| Compound | Space group | System | Theory | Remark | Result | expt. |
|---|---|---|---|---|---|---|
| Sn4ZrS2Se8 | P3m1 | neutral Se monovacancy (site 1 of 8), vs. pure elements, 45 atoms/cell | DFT (r2SCAN) | doubtful: it includes the strain energy of another functional's geometry | formation energy 1.36 eV | - |
| TiCu2Rb2S4 | P4_2/mcm | Zn dopant on a Cu site, 1 in every 8 substituted | CAM-B3LYP | doubtful | theoretical widest gap near the Fermi level 2.236 eV | undoped TiCu2Rb2S4 (P42/mcm): optical gap 2.19 eV (at an unstated temperature, from optical measurements) |